Computed values

## NaBiO2 (space group #15)
r²SCAN+rVV10 results
average volume per atom: 15.1 Å³/atom
experiment: volume = 15.60 Å³/atom (diffraction)

## TiMn2Ga5 (space group #139)
r²SCAN results
average volume per atom: 14.6 Å³/atom

## Ta2MoSeS5 (space group Cm)
optB86b-vdW results
average volume per atom: 19.2 Å³/atom

## ScV2O6 (space group #8)
r²SCAN+U results
average volume per atom: 13.4 Å³/atom

## tetragonal zircon bismuth orthovanadate (space group #141)
HSE results
average volume per atom: 14.3 Å³/atom
experiment: volume = 14.63 Å³/atom (diffraction)

## Sr4Nb25O40 (space group #10)
r²SCAN results
average volume per atom: 12.8 Å³/atom

## 2H-molybdenum(IV) sulfide
r²SCAN+rVV10 results
average volume per atom: 18.1 Å³/atom
experiment: volume = 17.73 Å³/atom (diffraction)

## BaSrCaWO6 (space group #8)
r²SCAN+rVV10 results
average volume per atom: 14.2 Å³/atom

## Zr2AlN MAX phase
r²SCAN results
average volume per atom: 16.4 Å³/atom

## potassium metagallate (space group #46)
r²SCAN results
average volume per atom: 15.4 Å³/atom
experiment: KGaO2 (Pbca): volume = 15.07 Å³/atom (diffraction)

## Bi3AsTe6 (space group R3m)
HSE results
average volume per atom: 34.3 Å³/atom

## rubidium tetrachlorozincate (space group #62)
r²SCAN results
average volume per atom: 30.7 Å³/atom
experiment: volume = 29.95 Å³/atom (diffraction)

## C15 CaPt2 (space group #227)
r²SCAN results
average volume per atom: 18.7 Å³/atom

## Ba3Ru2O9 (space group #167)
r²SCAN results
average volume per atom: 14.4 Å³/atom

## C40 tantalum disilicide
r²SCAN+rVV10 results
average volume per atom: 14.3 Å³/atom
experiment: volume = 14.47 Å³/atom (diffraction)

## Ca2ScPt7P3 (space group #119)
r²SCAN results
average volume per atom: 17.0 Å³/atom